BaSrHgAs<sub>2</sub> [#156], +4.5% uniaxial strain along [1-100]
functional: PET-MAD-S 1.6 (machine-learned potential)
E(ε) − E(0): 8.398 meV per atom
stress along the uniaxial loading direction (positive for tension): 1.898 GPa

Al<sub>3</sub>P<sub>2</sub>As [#156]
functional: GGA-PBEsol
electron effective mass: 0.32 m_e

NbNO [#12]
functional: LDA
remark: doubtful: it includes the strain energy of another functional's geometry
structural energy difference relative to the P21/c form: 118.6 meV per atom

scandium oxide (Sc<sub>2</sub>O<sub>3</sub>) [#167], -2% uniaxial strain along [0001]
functional: HSE
calculated smallest direct gap: 6.154 eV
experiment: unstrained Sc2O3 (Ia-3): band gap = 6.3 eV

KSrHfBiO6 [F-43m]
functional: vdW-DF-cx
atomic volume: 14.4 Å³/atom

wurtzite indium antimonide
functional: GGA-PBE
B<sub>0</sub>: 37 GPa
experiment: InSb (zincblende, F-43m): bulk modulus = 47 GPa

AuAgZn2 [Fm-3m]
functional: SevenNet-l3i5 (machine-learned potential)
atomic volume: 16.2 Å³/atom
experiment: volume = 15.60 Å³/atom (diffraction)

gallium(II) sulfide (GaS), isolated sheet
functional: PBEsol+D3
minimum optical phonon frequency ω<sub>min</sub> at the Γ point (imaginary modes negative): 69.18 cm-1

Sn3Ge2Si [Cm], -2.4% uniaxial strain along [100]
functional: GFN1-xTB (tight binding)
E(ε) − E(0): 3.634 meV per atom
stress along the uniaxial loading direction (positive for tension): -1.695 GPa

SrMgBr4 [R-3m]
functional: PET-MAD-S 1.6 (machine-learned potential)
elastic modulus C<sub>11</sub>: 30.45 GPa
elastic modulus C<sub>12</sub>: 34.68 GPa
elastic modulus C<sub>13</sub>: 28.33 GPa
elastic modulus C<sub>33</sub>: 42.83 GPa
elastic modulus C<sub>44</sub>: 20.69 GPa

ZnSnO3 [R32], -3.6% biaxial strain in the (0001) plane, other dimensions held
functional: rigid-ion Morse (force field)
E(ε) − E(0): 38.85 meV per atom
mean in-plane stress σ<sub>∥</sub> (positive = tensile): -17.05 GPa

wurtzite zinc selenide [#186]
functional: PBE0@PBE
calculated smallest direct gap: 2.886 eV
experiment: band gap = 2.8 eV (wurtzite)

NbFeCoSi [#216], -1.5% uniaxial strain along [110]
functional: GGA-PBEsol
DOS within ~0.2 eV of E<sub>F</sub>: 0.320 states/eV per atom
⟨v<sub>F</sub>⟩: 2.566 10⁵ m/s
spin polarization ratio near the Fermi energy: 82.67 %
largest local magnetic moment (spin contribution): 1.087 Bohr magnetons
E(ε) − E(0): 2.028 meV per atom
stress along the uniaxial loading direction (positive for tension): -3.395 GPa

HfTaW<sub>4</sub> [#216], on the lattice of HfZrW4
functional: GGA-PBE
average nearest-neighbor distance: 2.855 Å
average of the 16 shortest interatomic distances from the Ta site: 3.201 Å

VSnS<sub>4</sub> [#156]
functional: WC
remark: doubtful: it includes the strain energy of another functional's geometry
E<sub>f</sub>: -0.61 eV/atom

ordered CdS<sub>0.25</sub>Se<sub>0.5</sub>Te<sub>0.25</sub> [#156], +1.5% biaxial strain in the (0001) plane
functional: r²SCAN
E(ε) − E(0): 2.926 meV per atom
mean in-plane stress σ<sub>∥</sub> (positive = tensile): 1.177 GPa